Computed values

* delta-HfN: RPBE a-axis length 4.5746 angstrom; vs expt.: a = 4.5 Å (NaCl type)
* vacancy-compensated Bi-doped Pca2₁ ZrO₂, Bi on 6.25% of cation sites and vacancies on 1.56% of O sites, σ = 0, single SQS configuration, Zr₃₀Bi₂O₆₃: HSE06 (remark: not checked against measurements) a-axis lattice parameter 5.303 angstrom, b 5.075 angstrom, lattice constant c 5.116 angstrom
* polar orthorhombic (Pca21) Hf₀.₅Zr₀.₅O₂, (011)-oriented film at +1% biaxial strain, single Hf₁₆Zr₁₆O₆₄ special quasirandom structure: LDA (remark: not checked against measurements) a-axis lattice parameter 5.250 angstrom, b 4.997 angstrom, lattice constant c 5.021 angstrom
* anatase TiO2 with 4 Ga for Ti and 2 O vacancies in 8 formula units, lowest arrangement found, stress-free, space group P1, the ideal anatase cell's axes a ≤ b: r²SCAN+rVV10 (remark: not checked against measurements; the anatase cell is probably only metastable; the anatase cell is partly reconstructed) cell length a 3.371 angstrom, lattice constant b 3.749 angstrom, lattice parameter c 10.041 angstrom, volume per f.u. 31.72 Å³, maximum lattice angle deviation from 90° 1.6 degrees
* wurtzite AlN with B on 8.33% of the cation sites and La on 8.33% of the cation sites, stress-free, one quasi-random Al40B4La4N48 cell: r²SCAN (remark: not checked against measurements) a-axis lattice parameter 3.171 angstrom, lattice constant c 4.986 angstrom
* 180° domain wall on the (101̄0) plane in wurtzite Al₀.₀₈₃In₀.₉₁₇N, IDB* boundary (zigzag), random-alloy model with 216 sites, one configuration only: r²SCAN+rVV10 unit-cell parameter a in the single-domain state 3.498 angstrom, single-domain lattice constant c 5.648 angstrom
* wurtzite-structure ZnO containing 16.7 at.% lithium and 16.7 at.% scandium relative to total cations, σ = 0, single SQS configuration, Zn₃₂Li₈Sc₈O₄₈: r²SCAN+rVV10 (remark: not checked against measurements) a-axis lattice parameter 3.301 angstrom, lattice constant c 4.946 angstrom
* wurtzite AlN with Hf on 18.8% of the cation sites and compensating vacancies on 6.25% of the cation sites, stress-free, one quasi-random Al36Hf9N48 cell: r²SCAN+rVV10 (remark: not checked against measurements) a-axis lattice parameter 3.218 angstrom, lattice constant c 4.944 angstrom
* CaGe₂Ru₂ [I4/mmm]: r²SCAN a-axis length 4.258 angstrom, lattice parameter c 9.958 angstrom
* zinc blende AlN co-doped with 12.5% Mg and 12.5% Ti on the cation sites, σ = 0, single SQS configuration, Al₃₆Mg₆Ti₆N₄₈: GGA-PBEsol (remark: not checked against measurements) a-axis lattice parameter 4.440 angstrom
* zinc blende GaN with Mg on 4.17% of the cation sites and O on 4.17% of the anion sites, stress-free, one quasi-random Ga46Mg2N46O2 cell: r²SCAN (remark: not checked against measurements) a-axis lattice parameter 4.505 angstrom
* zinc-blende-type Al₀.₆₇Sc₀.₃₃N alloyed with Ge, with cation-site fractions of 6.25% Ge and 2.08% compensating vacancies, σ = 0, single SQS configuration, Al₂₈Sc₁₆Ge₃N₄₈: GGA-PBEsol (remark: not checked against measurements) a-axis lattice parameter 4.544 angstrom
* layered hexagonal phase of GaN containing strontium at 8.33% and zirconium at 8.33% of the cation sites, constrained to stay flat, σ = 0, single SQS configuration, Ga₄₀Sr₄Zr₄N₄₈: GGA-PBEsol (remark: not checked against measurements) a-axis lattice parameter 3.425 angstrom, lattice constant c 4.740 angstrom
* Ga₂LiRu [Fm3̄m]: RPBE a-axis length 6.1161 angstrom; vs expt.: a = 6.077 Å (diffraction)
* polar orthorhombic HfO₂ (space group Pca2_1) with 3.12% of the cations replaced by Ba and 6.25% by Nb, σ = 0, single SQS configuration, Hf₂₉Nb₂BaO₆₄: LDA (remark: not checked against measurements) a-axis lattice parameter 5.198 angstrom, b 4.997 angstrom, lattice constant c 5.017 angstrom
* rutile TiO2 with 1 Al for Ti and 1 Ta for Ti in 8 formula units, lowest arrangement found, (110) film at -2% biaxial strain, space group Cm, the ideal rutile cell's axes a ≤ b: LDA (remark: not checked against measurements; for one orientation of the dopants) cell length a 4.531 angstrom, lattice constant b 4.531 angstrom, lattice parameter c 2.870 angstrom, volume per f.u. 29.46 Å³, maximum lattice angle deviation from 90° 1.5 degrees